Computed values

crystal & symmetry & system & functional & remark & cell volume per atom [Å3/atom] & experiment \\
\hline
V$_2$B & I4/mcm, tetragonal & at a pressure of 5 GPa & r²SCAN & - & 10 & - \\
TiBi$_2$AlO$_6$ & R3, rhombohedral & - & r²SCAN & - & 12 & - \\
rock-salt SnTe & - & -2.4% axial strain in the [001] direction & OFR2 & - & 31 & unstrained SnTe (Fm-3m): volume = 31.55 Å³/atom (diffraction) \\
BaPb$_2$Ag$_3$O$_6$ & C2/m, monoclinic & - & MACE-MPA-0 (machine-learned potential) & - & 17 & - \\
MnFe$_2$Pt$_2$Ni$_5$ & P4/mmm, tetragonal & -0.5% axial strain in the [100] direction & PBEsol & - & 12 & - \\
Y4SeTe5 & C2/m & - & MACE-MPA-0 (machine-learned potential) & - & 35 & - \\
AuPd$_4$In & Cmmm, orthorhombic & - & PBEsol & - & 16 & - \\
Hf$_4$ZrS$_8$Te$_2$ & C2/m, monoclinic & at a pressure of 1 GPa & r2SCAN+D3(BJ) & - & 24 & - \\
BaBiF$_6$ & R$\bar{3}$m, rhombohedral & - & SevenNet-l3i5 (machine-learned potential) & - & 17 & - \\
AlGaN2 & P3m1 & -2.4% uniaxial strain along [11-20] & r²SCAN & - & 11 & - \\
Nb5Mo3 & P4/mmm & - & r²SCAN & - & 17 & - \\
Sn$_2$Zn$_2$SeTe$_3$ & P3m1, trigonal & - & rev-vdW-DF2 & - & 35 & - \\
MnPtFeSn & F$\bar{4}$3m, cubic & at a pressure of 4 GPa & PBEsol & - & 14 & - \\
LuNi$_4$Ga$_2$Al & R$\bar{3}$m, rhombohedral & - & r²SCAN & - & 14 & - \\
NiSi2 & Fm-3m & +0.75% biaxial strain in the (001) plane & GFN1-xTB (tight binding) & - & 15 & unstrained NiSi2 (Fm-3m): volume = 13.17 Å³/atom (diffraction) \\
Cs$_2$CuAuCl$_2$Br$_4$ & I4/mmm, tetragonal & - & PBEsol & - & 30 & - \\
Ga$_3$N$_2$As & R3, rhombohedral & at a pressure of 4.5 GPa & SevenNet-l3i5 (machine-learned potential) & - & 14 & - \\
chalcopyrite CuGaS$_2$ & - & -2.4% equibiaxial strain in (110) & PET-OMAD-S (machine-learned potential) & - & 18 & unstrained CuGaS2 (I-42d): volume = 18.75 Å³/atom (diffraction) \\
Ba$_4$SbTe$_2$Cl & I4/mmm, tetragonal & - & PET-MAD-S 1.6+D3(BJ) (machine-learned potential) & - & 42 & - \\
BeMn$_3$Te$_4$ & P$\bar{4}$m2, tetragonal & - & SevenNet-l3i5 (machine-learned potential) & - & 30 & - \\
In4Cd3 & R-3m & - & LDA & doubtful: it relaxed to a cell whose proportions differ from the given one's by over 8% & 23 & - \\
Cu$_2$GeS$_2$Se$_2$Zn & No. 42 & - & SevenNet-l3i5 (machine-learned potential) & - & 21 & - \\
CuNCO & R-3 & - & r2SCAN+D3(BJ) & - & 12 & - \\
Fe$_2$Co$_2$Cu$_5$Au$_3$ & Cm, monoclinic & - & PBEsol & - & 13 & - \\
NbCr$_2$InB$_4$ & Pmmm, orthorhombic & - & r²SCAN & - & 10 & - \\
Ba$_2$IrO$_6$ & Fm$\bar{3}$m, cubic & - & r²SCAN & - & 15 & - \\
anti-CdI2-type Ti$_2$O & - & - & r²SCAN & - & 12 & - \\
LiGaSnSe$_4$ & Aem2, orthorhombic & - & r²SCAN & - & 27 & - \\
V$_3$Cr$_3$Ge$_2$ & R32, rhombohedral & - & r²SCAN & - & 12 & - \\
LaMnAl$_6$ & P4/mmm, tetragonal & magnetic moments reversed on every other (110) plane & PBEsol & - & 19 & - \\
LaYO$_3$ & P3m1, trigonal & - & r²SCAN & - & 15 & - \\
La$_2$Pd$_4$Al$_3$Si & P$\bar{4}$m2, tetragonal & - & PBEsol & - & 19 & - \\